Simulation summary

| Compound | Space group | System | Method | Remark | Result | experiment |
|---|---|---|---|---|---|---|
| Y2ScInN4 | No. 160 | - | PET-OMAD-S (machine-learned potential) | - | bulk modulus 174 GPa | - |
| HgZn3S3Te | R3m | -0.8% uniaxial strain along [1-100] | Stillinger-Weber (force field) | - | E(ε) − E(0) 0.379 meV/atom; σ_uniaxial (tensile > 0) -0.614 GPa | - |
| ZrAuCu4 | F-43m | -1.6% biaxial strain in the (111) plane | r²SCAN | - | average volume per atom 13.5 Å^3/atom | - |
| CuPt-ordered Ga2PAs | No. 160 | - | DFT-LDA | - | calculated VBM–CBM gap 0.97 eV | Ga2PAs (alloy, F-43m): band gap = 2.0 eV (300 K) |
| BaNiZn | No. 194 | - | N12 | - | formation energy -0.01 eV per atom | - |
| LaPdGe2Sn | No. 107 | - | GGA-PBEsol | - | bulk modulus 92 GPa | - |
| Sr4CaCdO6 | No. 12 | - | HSE | - | average distance between Cd and its 6 nearest neighbours 2.454 Å; average distance between Ca and its 6 nearest neighbours 2.442 Å | - |
| PbSe2 | Pnnm | - | GGA-PBEsol | without LO-TO splitting | highest-frequency Γ mode without LO–TO splitting 264 cm-1 | - |
| InGa3P3As | No. 38 | +1% uniaxial deformation along [001], cell otherwise fixed | GFN1-xTB (tight binding) | - | E(ε) − E(0) 0.702 meV/atom; σ_uniaxial (tensile > 0) 0.969 GPa | - |
| Nb2Pd | No. 69 | -0.5% (100) biaxial strain | HSE | - | calculated VBM–CBM gap 0.00 eV | - |
| SbSeBr | P21/m | - | r2SCAN+D3(BJ)-ATM | - | average volume per atom 31.0 Å^3/atom | - |
| BaTa2S6 | No. 162 | - | HSE | without LO-TO splitting | highest-frequency Γ mode without LO–TO splitting 402 cm-1 | - |